When the neutral C(i) defect in TiHfCN (space group R-3m) (32-atom cell, μ_i = μ_i(pure element)) is calculated with DFT (PBE) (remark: doubtful: it includes the strain energy of another functional's geometry), the defect formation enthalpy ΔH_f is 5.16 eV.
When a nanosheet of HfSn3Se8 is calculated with HSE06@PBE, the valence band maximum below the vacuum level is 6.46 eV.
We ran DFT (PBEsol) on a neutral Ba vacancy (next to 4 Al, 8 Ba and 3 Sb) in Ba2AlSb (space group Amm2) (32-atom cell) (remark: doubtful: the average over energy may be far from the value at the Fermi level itself, and can even change the other way) and found that its D(E) averaged from about 0.4 eV below to about 0.4 eV above E_F is 0.644 states/eV per atom.
We ran DFT (LDA) on the Ag(Na) defect in Na2Au (space group I4/mcm) (site fraction 1/16) and found that its ΔE_sub is 0.43 eV.
When the Ga(Cd) defect in ordered Cd0.5Mg0.5S (space group P3m1) (site fraction 1/9) is calculated with DFT (PBE), the a is 4.122 Å, the unit cell dimension c is 6.661 Å, the ⟨d⟩ from the doped site to its 4 NNs is 2.457 Å and the per-atom volume change ΔV/V_0 is -0.200 %.
When the P(As) defect in ordered In0.5Al0.5As0.5Sb0.5 (space group R3m) (site fraction 1/7) is calculated with DFT (PBE) (remark: doubtful: it includes the strain energy of another functional's geometry), the ΔE_sub is 0.05 eV.
Experimentally, CdTe (zinc blende, F-43m) has an electron affinity of 4.28 eV (300 K). We ran HSE06@PBE on the (10-10) surface of wurtzite CdTe (space group P63mc) (16.2 Å film) and found that its conduction band minimum below the vacuum level is 4.02 eV.
We ran DFT (PBEsol) on the neutral Na(Bi) defect in CuAu-type NaBi (32 atoms per supercell) and found that its average outward breathing displacement of the defect's nearest neighbours is 0.057 Å and its largest displacement of a host atom is 0.093 Å.
When ordered InSbSe0.5Te2.5 (space group Cm) is calculated with r²SCAN+D3(BJ) (remark: doubtful), the D(E) averaged from about 0.4 eV below to about 0.4 eV above E_F is 0.206 states/eV per atom.
Experimentally, CsCl (Pm-3m) has a volume of 34.84 Å³/atom (diffraction). We ran DFT (PBEsol) on alpha-CsCl and found that its average volume per atom is 33.5 A^3/atom.
When InSb7 (space group Im-3m) is calculated with DFT (PBE), the bulk modulus K is 56 GPa.
We ran DFT (PBE) on ordered Ga0.75Al0.25N (11-20) (space group P3m1) (thickness t = 4.8 Å) and found that its conduction band minimum below the vacuum level is 4.17 eV.